Formula	Symmetry	System	Functional	Remark	Result	measured
PtNbS4	No. 10	at 2 GPa	PBE+D3(BJ)	-	mean density of states in a window of roughly ±0.2 eV centred on EF 0.627 states/eV per atom	-
germanium monotelluride (GeTe)	-	isolated sheet, +1% biaxial strain in its plane	HSE06@PBE	-	computed band gap Eg 1.27 eV	-
Ge2Y2Te5	No. 164	-	DFT (PBE)	-	computed minimum direct band gap 0.931 eV	-
ZrO2	C2/m	-	DFT (PBEsol)	-	a 13.22 Å; length of lattice vector b 3.976 Å; lattice parameter c 7.030 Å; crystallographic density Dx 4.634 g/cm3; mean nearest-neighbour distance 2.003 Å; conventional-cell β 107.1 °	ZrO2 (phase not stated): density 6.1 g/cm³ (ceramic, approximate value)
Sr6SnPbO2	Fm-3m	-	DFT-LDA	doubtful: it includes the strain energy of another functional's geometry	E_form -1.68 eV atom⁻¹	-
chalcopyrite SnBeAs2	-	+1% uniaxial strain along [110], other dimensions held	DFT (PBEsol)	-	energy difference ΔE with respect to the unstrained lattice 0.898 meV atom⁻¹; applied uniaxial stress (σ > 0 for tension) 1.302 GPa	-
NiCoFe	No. 156	-	DFT (r2SCAN)	-	magnetic moment per atom 1.74 μB per atom	Fe0.333Co0.333Ni0.333 (alloy, Fm-3m): saturation moment per atom 1.702 μB (5 K, SQUID magnetometry)
half-Heusler yttrium platinum bismuth	-	-	DFT (PBE)	-	lowest ω_opt(Γ) (< 0 if imaginary) 108.7 cm⁻¹	-
AlRuBi2O6	No. 12	-	SCAN	doubtful	highest spin moment of any atom 0.000 μB	-
hcp nickel	-	spins alternating (11-20) planes	DFT (PBE)	doubtful	mean density of states in a window of roughly ±0.4 eV centred on EF 2.243 states/eV per atom	-
cubic strontium titanium oxide	-	at 5 GPa	DFT (PBEsol)	-	volume per atom 11.5 Å3/atom	SrTiO3 (Pm-3m) at ambient pressure: volume 11.91 Å³/atom (diffraction)
SnSi2O6	No. 21	-1.5% biaxial strain in the (100) plane	DFT (PBE)	-	maximum first-shell O–neighbour separation r_max 1.626 Å; strain along the (100) plane normal 1.257 %	-
SnTi2Sr2BaO9	No. 156	+3% biaxial strain in the (11-20) plane, other dimensions held	DFT (PBE)	-	energy difference ΔE with respect to the unstrained lattice 18.63 meV atom⁻¹; direction-averaged in-plane stress σip (positive for tension) 6.938 GPa	-
Al5PAs4	I-4	-3% biaxial strain in the (001) plane	HSE06@PBE	-	computed band gap Eg 1.86 eV	-
spinel zinc thiochromite	No. 227	-0.8% biaxial strain in the (001) plane	DFT (PBE)	-	highest spin moment of any atom 2.718 μB; energy difference ΔE with respect to the unstrained lattice 1.156 meV atom⁻¹; direction-averaged in-plane stress σip (positive for tension) -1.092 GPa	-
ordered W0.5Mo0.5O3	No. 99	-	DFT (PBEsol)	-	crystallographic density Dx 5.600 g/cm3; mean nearest-neighbour distance 1.811 Å	-
ordered WSe1.5Te0.5	No. 156	-	PET-OMat-S+D3(BJ) (machine-learned potential)	-	volume per atom 21.0 Å3/atom	-
AuK2As	No. 63	-2% biaxial strain in the (001) plane	GLLB-SC	doubtful	orientationally averaged effective hole mass (harmonic average) 1.872 m_0	-
Co4Nb2TaTi	No. 38	-1.6% uniaxial strain along [001]	DFT (PBEsol)	-	mean density of states in a window of roughly ±0.2 eV centred on EF 0.907 states/eV per atom; energy difference ΔE with respect to the unstrained lattice 1.849 meV atom⁻¹; applied uniaxial stress (σ > 0 for tension) -2.785 GPa	-
V4TaHfN6	No. 156	-1.6% biaxial strain in the (10-10) plane	DFT-LDA	-	volume per atom 8.9 Å3/atom	-
AlPdHf	No. 216	-	PET-OMat-S (machine-learned potential)	-	shear modulus (VRH average) 9.96 GPa; polycrystalline Young's modulus (Hill) 28.99 GPa; elastic stiffness c11 137.2 GPa; elastic stiffness c12 92.92 GPa; elastic stiffness c44 5.45 GPa; Poisson's ratio (Voigt–Reuss–Hill average) 0.455	-
Al6PAs5	No. 8	-	DFT (PBEsol)	doubtful	me* 0.31 m_0	-
Ga2InSc3N6	No. 156	-2.4% biaxial strain in the (0001) plane	DFT (r2SCAN)	doubtful: two programs disagree under PBEsol	energy difference ΔE with respect to the unstrained lattice 20.93 meV atom⁻¹	-
SnCu2PAs	No. 99	-	PET-OMat-S (machine-learned potential)	-	volume per atom 20.0 Å3/atom	-